When potassium tantalum oxide (KTaO3) (Pm-3m, #221) (-2% (001) biaxial strain) is calculated with DFT (r2SCAN) (remark: doubtful), the harmonic mean of the directional hole effective masses is 1.436 m_e. We ran WC on intermetallic Mn3PtZn4 (Cmmm, #65) and found that its total magnetic moment per atom is 1.17 Bohr magnetons per atom. When NbSiCSn (R3m) is calculated with DFT-LDA, the formation enthalpy is 0.58 eV per atom. Experiment gives Pt (Fm-3m) a volume of 15.09 Å³/atom (diffraction). We ran revPBE on Pt and found that its mean atomic volume is 15.8 Å3/atom.